{"compound": "GaB6As", "space_group": "C2", "system": "neutral O interstitial, 32-atom cell", "method": "DFT (PBE)", "remark": "doubtful: the average over energy may be far from the value at the Fermi level itself, and can even change the other way", "density of states within about 0.4 eV of the Fermi level [states/eV per atom]": 0.085}
{"compound": "Ni₃Sn₂Sb₂", "space_group": "C2/m", "method": "DFT (PBEsol)", "lowest optical phonon at the zone centre (negative if imaginary) [cm⁻¹]": 94.13}
{"compound": "α-Bi₂Se₃", "system": "2D form, 2 layers", "method": "DFT-LDA", "cleavage energy [J/m²]": 0.3}
{"compound": "AlInGa2P3As", "space_group": "Pm", "method": "r2SCAN meta-GGA", "transverse speed of sound in a polycrystal [km/s]": 3.316, "elastic Debye temperature [K]": 389.4}
{"compound": "ordered Hf₀.₅Zr₀.₅O₂", "space_group": "I4₁/a", "method": "DFT (PBE)", "formation energy [eV per atom]": -3.5}
{"compound": "InAl4BN6", "space_group": "Cm", "method": "MACE-MPA-0 (machine-learned potential)", "volume [Å³ per atom]": 11}
{"compound": "PbSb2O6-type SrSb₂O₆(101̄1)", "space_group": "P3̄1m", "system": "10.5 Å film", "method": "DFT-LDA", "electron affinity [eV]": 5.2}
{"compound": "FePO₃", "space_group": "R3m", "method": "DFT (PBEsol)", "largest spin moment on one atom [μB]": 3.734}
{"compound": "rhombohedral BiI₃", "system": "2D form, 2 layers", "method": "HSE06@PBE", "ionization potential [eV]": 6.8, "experimental value": "BiI3 (R-3): ionisation energy = 6 eV (film, ultraviolet photoelectron spectroscopy)"}
{"compound": "hcp Ni(112̄0)", "system": "6.2 Å film", "method": "DFT (PBE)", "spin polarisation near the Fermi level [%]": -80.16, "largest spin moment on one atom [μB]": 0.737}
{"compound": "Cu₂Zn(001)", "space_group": "Cmcm", "system": "7.4 Å film", "method": "revPBE+D3(BJ)", "work function [eV]": 4.4}
{"compound": "TiNi₂Al(110)", "space_group": "Fm3̄m", "system": "8.3 Å film", "method": "DFT (PBE)", "mean distance to the nearest neighbour [Å]": 2.474, "distance between the film's outermost nuclei [Å]": 6.335, "shortest distance between two atoms [Å]": 2.419}
{"compound": "Ni₃TeO₆", "space_group": "R3", "system": "oxygen-site chlorine (ClO) (site 2 of 2), 1 in 24", "method": "HSEsol", "remark": "not the ground state", "calculated widest gap near the Fermi level [eV]": 1.149, "calculated gap between filled and empty levels [eV]": 0.398, "net spin moment of the cell [μB]": 23, "largest spin moment on one atom [μB]": 1.697, "experimental value": "undoped Ni3TeO6 (R3): band gap = 2.6 eV (single crystal, optical transmittance)"}
{"compound": "NbWS4", "system": "neutral S vacancy (next to 2 Nb and 1 W) in a sheet, 36-atom cell, from the pure elements", "method": "MACE-MPA-0 (machine-learned potential)", "formation energy [eV]": 2.6}
{"compound": "PbCdSnTe₃", "space_group": "P3m1", "system": "neutral tin-on-tellurium antisite defect (SnTe) (next to 3 Pb and 3 Sn), 24-atom cell", "method": "DFT (PBEsol)", "density of states within about 0.4 eV of the Fermi level [states/eV per atom]": 0.331}
{"compound": "Zn2GeSiN4", "space_group": "Pc", "method": "r2SCAN+D3(BJ)", "calculated widest gap near the Fermi level [eV]": 3.216, "calculated gap between filled and empty levels [eV]": 3.216}
{"compound": "ordered InP₀.₆As₀.₄", "space_group": "R3m", "method": "PET-MAD-S 1.6 (machine-learned potential)", "lowest optical phonon at the zone centre (negative if imaginary) [cm⁻¹]": 34.37}
{"compound": "eta2-AlCu", "space_group": "C2/m", "system": "(100) surface, 6.0 Å film", "method": "r2SCAN meta-GGA", "remark": "doubtful: it includes the strain energy of another functional's geometry", "surface energy [J/m²]": 1.5}
{"compound": "ordered AlSeCl₀.₅Br₀.₅", "space_group": "Pmm2", "system": "bromine-site oxygen (OBr), under -1.2% of biaxial strain in the (001) plane (on the ordered crystal's own axes), 1 in 4", "method": "PBE+D3(BJ)", "remark": "doubtful", "substitution energy [eV]": -0.8}
{"compound": "CdTiCl₆", "space_group": "C2", "system": "2D form, 2 layers", "method": "PBE+D3(BJ)", "electron affinity [eV]": 5.8}
{"compound": "zincblende CdS", "space_group": "F4̄3m", "method": "DFT-LDA", "calculated smallest direct gap [eV]": 1.163, "experimental value": "band gap = 2.4 eV (sphalerite)"}
{"compound": "Ge₅Si", "space_group": "Cm", "system": "neutral vacant germanium site (VGe) (next to 2 Ge and 2 Si), 30-atom cell", "method": "DFT (PBE)", "remark": "doubtful", "net spin moment of the cell [μB]": 0.370, "largest spin moment on one atom [μB]": 0.056}
{"compound": "TiNiGe₂(100)", "space_group": "Pmn2₁", "system": "3.9 Å film", "method": "PET-OMat-S (machine-learned potential)", "surface energy [J/m²]": 1.0}
{"compound": "ordered Ge₀.₂₅Sn₀.₅Si₀.₂₅O₂", "space_group": "P2/m", "method": "r2SCAN meta-GGA", "formation energy [eV per atom]": -2.0}